Simulation summary

Task: estimate the DFT-HSE06 result for a (100) slab of Al₂Ga₄AsSb₅ (C2) (19.2 Å film).
Answer: mean distance to the nearest neighbour 2.576 Å, distance between the film's outermost nuclei 17.70 Å and shortest distance between two atoms 2.444 Å

Task: estimate the DFT-r2SCAN result for a neutral missing In atom (v_In) in ordered LiIn₀.₅Al₀.₅Se₂ (I-42m) (40-atom cell, from the pure elements).
Answer: defect formation energy 4.88 eV

Q: What does DFT-r2SCAN give for a neutral Sr vacancy in Sr2YRh4Sb3 (P-4m2) (30-atom cell)?
A: The mean outward shift of the defect site's first shell of neighbours is -0.020 Å and the largest shift of a host atom is 0.245 Å.

Task: estimate the DFT-PBEsol result for AuBaO₂ (P6₃/mmc).
Answer: density of states within about 0.4 eV of the Fermi level 1.074 states/eV per atom

Q: What does DFT-r2SCAN give for a neutral missing N atom (v_N) (site 1 of 2) in Ti₈CN₄ (R-3m) (26-atom cell)?
A: The mean outward shift of the defect site's first shell of neighbours is 0.036 Å and the largest shift of a host atom is 0.044 Å.

Task: estimate the DFT-PBEsol result for a (100) slab of ordered CdSn₀.₅Ge₀.₅As₂ (I-4) (15.1 Å film).
Answer: ionization potential 4.74 eV

Q: What does DFT-HSE06 give for a Se-for-vanadium substitution (Se_V) in LuVO₄ (lutetium orthovanadate) (C2/c) (1 in 4)?
A: The theoretical widest gap near the Fermi level is 1.967 eV, the theoretical gap between filled and empty levels is 1.967 eV, the net spin moment of the cell is 1 μB and the largest spin moment on one atom is 0.259 μB.
In the lab, undoped LuVO4 (I41/amd) shows a band gap of 3.76 eV (optical absorption).

Q: What does r²SCAN+D3(BJ) give for a (110) slab of CuSrGe (I4₁md) (6.1 Å film)?
A: The surface energy is 1.05 J/m².

Task: estimate the DFT-PBEsol result for AlIn₂Te₄ (I-42m).
Answer: lowest optical phonon at the zone centre (negative if imaginary) 38.45 cm⁻¹

Task: estimate the MS2 result for a (10-10) film of CdSe (cadmium selenide) (about 11 Å thick, with Te for the outermost Se).
Answer: ionization potential 5.19 eV

Q: What does DFT (LDA) give for the (100) surface of FePt2Ga (I4/mmm) (7.8 Å film)?
A: The density of states within about 0.2 eV of the Fermi level is 1.018 states/eV per atom and the largest spin moment on one atom is 2.973 μB.

Task: estimate the TM result for a (001) slab of wolframite-type magnesium molybdate (9.8 Å film).
Answer: ionization potential 7.90 eV